DFT results

Crystal	Space group	System	observed	Theory	Remark	Result
Ta2VC3	C2/m	Immm order	-	r2SCAN	-	calculated band-gap energy 0.0 eV
CoFe<sub>3</sub>B<sub>4</sub>	Pm	-1% uniaxial strain along [001]	-	PBE	-	calculated band-gap energy 0.0 eV
TiMoN	C2	-	-	optB86b-vdW	-	calculated band-gap energy 0.0 eV
AgGdRb<sub>2</sub>Cl<sub>6</sub>	Fm-3m	-	-	PBE+U	-	enthalpy of formation -2.2 eV per atom
Pb<sub>3</sub>CdS<sub>2</sub>Te<sub>2</sub>	Cmm2	-	-	PBEsol	-	enthalpy of formation -0.4 eV per atom
PbNaSi	P6<sub>3</sub>/mmc	-	-	LDA	doubtful: it includes the strain energy of another functional's geometry	enthalpy of formation 0.1 eV per atom
GaIn<sub>2</sub>Se<sub>3</sub>	C2/m	-4.5% biaxial strain in the (001) plane	-	PBE+D3(BJ)	-	E<sub>strain</sub> 20.52 meV atom⁻¹; mean biaxial stress (tension positive) -2.795 GPa
Zr<sub>2</sub>Hf<sub>2</sub>S<sub>3</sub>Se<sub>5</sub>	P3m1	+3% biaxial strain in the (0001) plane	-	PBE	-	electron band mass 0.55 mₑ
Hg<sub>3</sub>Cd<sub>3</sub>Se<sub>2</sub>Te<sub>4</sub>	P3m1	-	-	Stillinger-Weber (force field)	without LO-TO splitting	highest optical phonon frequency at Γ 236 1/cm
Ni3Cu3Sn2	Amm2	-1.5% biaxial strain in the (001) plane	-	PBE	-	N(E) within ~0.2 eV of E<sub>F</sub> 0.544 states/eV per atom; E<sub>strain</sub> 4.178 meV atom⁻¹; mean biaxial stress (tension positive) -3.074 GPa
GaInS<sub>3</sub>	P6<sub>3</sub>/mmc	-	-	r2SCAN	-	electron band mass 0.07 mₑ
Co<sub>3</sub>TaLi<sub>4</sub>O<sub>8</sub>	R-3m	-	-	LAK	-	maximum local spin moment 2.826 μ_B
AlGa<sub>2</sub>LuSe<sub>6</sub>	R3	-	-	HSE06@PBE	-	calculated band-gap energy 0.9 eV
orthorhombic SiS<sub>2</sub>	Ibam	+0.8% biaxial strain in the (001) plane	-	PBE+D3(BJ)	-	electron band mass 0.92 mₑ
Rh	-	-	volume 13.75 Å³/atom (diffraction)	PET-OMat-S (machine-learned potential)	-	cell volume per atom 14 Å³ per atom
GaCBr	P-3m1	-	-	rev-vdW-DF2	-	enthalpy of formation -0.1 eV per atom